AlO₄P in P2₁, No. 4 by MACE-MPA-0 (machine-learned potential) -> enthalpy of formation -2.84 eV per atom; vs measured: AlO4P (P3221): formation enthalpy -1734 kJ/mol (298.15 K, HF solution calorimetry of Juza et al.)
PbS₂Sn in R3̄m, No. 166 by MS2 (remark: doubtful: it includes the strain energy of another functional's geometry) -> enthalpy of formation -0.46 eV per atom
NaBaBi in P-62m by DFT-PBEsol -> enthalpy of formation -0.80 eV per atom
Fe₂Ga₄Ge₄MoW in I4̄2m, No. 121 by AM05 (remark: doubtful: it includes the strain energy of another functional's geometry) -> enthalpy of formation -0.02 eV per atom
Ge2Sb4SeTe7 in Cm, sheet, 1 layer by PET-MAD-S 1.6 (machine-learned potential) (remark: doubtful: it includes the strain energy of another functional's geometry) -> enthalpy of formation -0.10 eV per atom
GeN₈Si₂SnZn₄ in P1, No. 1 by PBE+D3 -> enthalpy of formation -0.58 eV per atom
KRbCu2Cl3Br3 in Cm by DFT-PBEsol -> enthalpy of formation -1.07 eV per atom
rocksalt SbSc by DFT (LDA) -> enthalpy of formation -1.03 eV per atom; vs measured: formation enthalpy -224 kJ/mol (298 K, direct synthesis calorimetry)